DFT results

* BiSeBr (P21/m, #11), strained +1.12% in shear between [010] and [100]: GLLB-SC theoretical lowest direct bandgap 2.804 eV [measured: BiSeBr (Pnma): smallest direct gap = 1.54 eV (film, room-temperature photoluminescence peak)]
* TiRuTe (F-43m, #216), in the unit cell of ZrRuTe: HSE12 theoretical lowest direct bandgap 1.474 eV
* InAl6N7 (R3m, #160), uniaxially strained by -0.5% along [0001]: DFT-HSE06 theoretical lowest direct bandgap 2.587 eV
* LiInS2 (Pmn21): rev-vdW-DF2 theoretical lowest direct bandgap 1.088 eV [measured: LiInS2 (Pna21): band gap = 3.6 eV]
* LiSrRhF6 (P312, #149): r2SCAN-L theoretical lowest direct bandgap 2.411 eV
* baddeleyite TiO2, (001) plane strained biaxially by +3%: DFT-HSE06 (remark: doubtful: it relaxed to a cell whose proportions differ from the given one's by over 8%) theoretical lowest direct bandgap 4.310 eV, E(ε) − E(0) -13.50 meV atom⁻¹, average in-plane stress (tensile positive) -3.740 GPa [measured: unstrained TiO2 (anatase, I41/amd): smallest direct gap = 3.5 eV]
* Ba3Al2WO9 (P-3m1, #164): r2SCAN+D3(BJ) theoretical lowest direct bandgap 2.878 eV
* Ga3AlPSb3 (Cm, #8), (010) plane strained biaxially by +2%: DFT-HSE06 theoretical lowest direct bandgap 0.545 eV